DFT results

Formula	Space group	System	Theory	Remark	Cell volume per atom [Å³ per atom]	observed
manganese silicide	No. 221	-	MS2	-	11	MnSi (P213): volume = 11.84 Å³/atom (diffraction)
In6WO12	R-3	+0.75% biaxial strain in the (11-20) plane	r²SCAN	-	12	unstrained In6WO12 (R-3): volume = 12.19 Å³/atom (diffraction)
Sc₄Sn₃Ge	No. 25	-1% axial strain in the [001] direction	PBEsol	-	22	-
BaIn2O4	R-3m	-	HSE06+D3	-	17	BaIn2O4 (P21/c): volume = 14.68 Å³/atom (diffraction)
ytterbium diiodide	No. 62	-	PBEsol	-	36	-
Y2Ge2O7	P43212	-	MACE-MPA-0 (machine-learned potential)	-	13	volume = 13.02 Å³/atom (diffraction)
beta-MoGe2	I4/mmm	+2.4% biaxial strain in the (100) plane	SG4	-	15	unstrained MoGe2 (Pnma): volume = 15.65 Å³/atom (diffraction)
CuFeBi	No. 129	+0.8% axial strain in the [001] direction	LDA	-	16	-
LuIrAl	No. 189	-3.6% equibiaxial strain in (0001)	PBEsol	-	18	-
C₂H₆Hg	No. 14	at 1 GPa	rVV10	-	10	-
La2Ir3CuIn4	P-4m2	-	PET-OMat-S (machine-learned potential)	-	22	-
Sc₂InGa₂N₅	No. 2	P-1 chemical order, 56% hetero-pairs	PET-OMAD-S (machine-learned potential)	-	11	-
Li₂GeI₄	No. 139	-	rev-vdW-DF2	-	36	-
β-Sn	I41/amd	-	GFN1-xTB (tight binding)	-	22	volume = 27.06 Å³/atom (298 K, diffraction)
yttrium oxide bromide	No. 166	-	r2SCAN+rVV10	-	21	-
VBiO₃	No. 221	-	AM05	not the ground state; doubtful	11	-